{"formula": "hexagonal CdS", "case": "(10-10) plane strained biaxially by -1%", "xc": "Stillinger-Weber (force field)", "lowest Γ-point phonon frequency excluding acoustic modes (imaginary reported as negative) [1/cm]": 97.05}
{"formula": "MgZn4Te5", "sg": "R3m", "xc": "MACE-MPA-0+D3(BJ) (machine-learned potential)", "remark": "without LO-TO splitting", "maximum zone-center phonon frequency (no LO-TO splitting) [1/cm]": 273}
{"formula": "monoclinic Pt3PdSi4", "sg": "Pm", "xc": "DFT (LDA)", "unit-cell parameter a [angstrom]": 5.539, "b-axis length [angstrom]": 3.571, "cell parameter along the c axis [angstrom]": 5.927, "mass density [g/cm³]": 11.39, "average nearest-neighbor distance ⟨dNN⟩ [angstrom]": 2.413, "conventional unit cell angle β [deg]": 90.10}
{"formula": "rutile SnO2", "sg": "P42/mnm", "xc": "DFT-PBE", "V/N [Å³/atom]": 13, "measured": "volume = 11.91 Å³/atom (diffraction)"}